Calculated properties

crystal & space group & system & method & remark & result & lab value \\
\hline
ZrHfAg & P4/nmm & - & SG4 & - & V/N 20.2 Å^3/atom & - \\
V3Pd & Cmmm & - & GGA-PBEsol & - & formation enthalpy -0.12 eV/atom & - \\
cadmium(II) oxide & P63/m & - & PET-OMAD-S (machine-learned potential) & - & V/N 19.5 Å^3/atom & CdO (Fm-3m): volume 12.94 Å³/atom (diffraction) \\
Fe2Ni2Al & R-3m & - & GGA-PBEsol & - & magnetization M 1.11 μ_B/atom & - \\
WTiZrSnS8 & P-1 & - & PET-MAD-S 1.6 (machine-learned potential) & - & bulk modulus B 35 GPa & - \\
V2Rh & Fd-3m & - & HSE & - & lowest zone-center optical phonon frequency (negative if imaginary) 131.3 cm^-1 & - \\
PdNiSi2 & Pmc21 & - & r²SCAN+SOC & - & V/N 13.3 Å^3/atom & - \\
Be2SnSiAs4 & I-4 & -0.8% (110) biaxial strain & vdW-DF-cx & - & E(ε) − E(0) 1.365 meV/atom; avg. in-plane stress (+ = tension) -1.302 GPa & - \\
Cd2PdPtH8 & C2/m & - & PET-MAD-S 1.6 (machine-learned potential) & - & formation enthalpy 0.06 eV/atom & - \\
MgMnNi4Au2N2 & I4/mmm & - & HSE12s & not the ground state; doubtful & bulk modulus B 133 GPa & - \\
β-BaHfP2O8 & - & - & HSE & - & formation enthalpy -3.00 eV/atom & - \\
RuIrAu2 & I-4m2 & - & LDA & - & Debye temperature derived from elastic moduli 255.7 K & - \\
RbCsAg4P2 & I-4m2 & - & TM & - & hole effective mass (harmonic mean over directions) 0.304 m₀ & - \\
In3Ga3S3TeSe2 & P31m & - & LDA & - & V/N 25.3 Å^3/atom & - \\
BaZn3Si & I4mm & - & PET-MAD-S 1.6 (machine-learned potential) & - & lowest zone-center optical phonon frequency (negative if imaginary) 82.66 cm^-1 & - \\
thallium gallium diselenide & Pmn21 & - & GGA-PBEsol & - & frequency of the highest optical mode at Γ in the computed cell 251.7 cm^-1 & - \\
B19 CdAu & Pmma & - & r²SCAN & - & e-ph coupling constant 0.475; electronic mean free path ℓ at 300 K 12.84 nm & - \\
Cs2CdTe2 & Ibam & with the lattice vectors of Fr2CdTe2 & TPSSh & - & calculated band gap E_g 2.71 eV & - \\
KPd2P2 & I4/mmm & - & PET-MAD-S 1.6 (machine-learned potential) & - & isotropic shear modulus μ (Hill approximation) 19.59 GPa; Hill Young's modulus E_H 48.63 GPa; single-crystal elastic constant C11 87.45 GPa; single-crystal elastic constant C12 13.60 GPa; single-crystal elastic constant C13 15.10 GPa; single-crystal elastic constant C33 38.45 GPa & - \\
SrPb5Te6 & C2/m & P = 1.5 GPa & HSE & - & lowest zone-center optical phonon frequency (negative if imaginary) 36.62 cm^-1 & - \\
Rb2Ca2AsSb & P4mm & - & r²SCAN & - & lowest zone-center optical phonon frequency (negative if imaginary) 41.78 cm^-1; average lattice thermal conductivity at 300 K 1.239 W/m-K; lattice thermal conductivity κ_⊥ (normal to c) at 300 K 1.519 W/m-K; c-axis lattice thermal conductivity at 300 K 0.680 W/m-K; Tr(κ_L)/3 at 300 K with zero isotopic mass variance 1.255 W/m-K & - \\
1T-palladium diselenide & P-3m1 & - & r²SCAN & - & density of states within about 0.2 eV of the Fermi energy 0.372 states/eV per atom; ⟨v_F⟩ 4.975 10⁵ m/s & - \\
Pb5GeTe6 & C2/m & - & GGA-PBEsol & doubtful & average high-frequency dielectric constant 34.63; directionally averaged long-wavelength refractive index 5.885 & - \\
Cd3ZnS3Te & Pm & +1% biaxial strain in the (010) plane, other dimensions held & GGA-PBEsol & - & E(ε) − E(0) 2.030 meV/atom; avg. in-plane stress (+ = tension) 1.255 GPa & - \\
ordered AlAs0.5Sb0.5 & Pmm2 & - & PET-OMAD-S (machine-learned potential) & - & formation enthalpy -0.25 eV/atom & - \\
CoPt8 & I4/mmm & -0.75% (001) biaxial strain & TM & - & density of states within about 0.2 eV of the Fermi energy 1.126 states/eV per atom; near-E_F spin polarization -15.25 %; maximum local spin moment 2.166 Bohr magnetons & - \\
B2 barium telluride & - & - & r²SCAN & - & lattice parameter along the a axis 4.242 Å; theoretical density 5.763 g/cm³; mean NN distance 3.674 Å; shortest Te nearest-neighbour distance 3.674 Å; longest Te bond length in the first coordination shell 3.674 Å & BaTe (Fm-3m): density 5.13 g/cm³ (298 K) \\
ZnSc4C2S & P-6m2 & - & PET-OMat-S (machine-learned potential) & - & isotropic shear modulus μ (Hill approximation) 53.02 GPa; Hill Young's modulus E_H 130.7 GPa; single-crystal elastic constant C11 188.6 GPa; single-crystal elastic constant C12 46.41 GPa; single-crystal elastic constant C13 37.21 GPa; single-crystal elastic constant C33 127.2 GPa & - \\
TaPd2Al & P4/mmm & - & GGA-PBEsol & - & formation enthalpy -0.61 eV/atom & - \\
Pb3SrO4 & Pm-3m & - & HSE03 & - & calculated band gap E_g 0.00 eV & - \\
Li2AgBiBr6 & R3 & +2% biaxial strain in the (0001) plane & r²SCAN & without LO-TO splitting & top zone-centre optical mode 215 cm^-1 & - \\
ordered Ta3Mo0.5W1.5 & Amm2 & - & r²SCAN & - & formation enthalpy -0.11 eV/atom & - \\